Simulation summary

Within r2SCAN, InAs is found to have a bulk modulus B0 of 57 GPa. When it is measured, the bulk modulus is 58 GPa.

Within r2SCAN, Li2CuSn (space group F-43m, No. 216) is found to have a bulk modulus B0 of 58 GPa.

Within r2SCAN, HfPtZn2 (space group F-43m) is found to have a bulk modulus B0 of 157 GPa.

ZnTi4N3 (space group P63/mmc, No. 194) was studied in r2SCAN, where its bulk modulus B0 equals 201 GPa.

Within r2SCAN, Ba3Ga4O9 (space group P-1, No. 2) is found to have a bulk modulus B0 of 77 GPa.

Hf2Ti3BN4 (space group C2/m, No. 12) was studied in r2SCAN, where its bulk modulus B0 equals 255 GPa.

ZrAuGa (space group P-6m2) was studied in r2SCAN, where its bulk modulus B0 equals 138 GPa.

CuAl2-type FeSn2 was studied in r2SCAN, where its bulk modulus B0 equals 81 GPa.

Within r2SCAN, MgNi4Ga3 (space group Im-3m) is found to have a bulk modulus B0 of 157 GPa.

Within PBEsol, rock-salt LaTe is found to have a bulk modulus B0 of 62 GPa. Experiment gives it a bulk modulus of 60.6 GPa.

Cu4Al (space group P213) was studied in r2SCAN, where its bulk modulus B0 equals 146 GPa.

Within PBEsol, BaTaO3 (space group Pm-3m) is found to have a bulk modulus B0 of 196 GPa.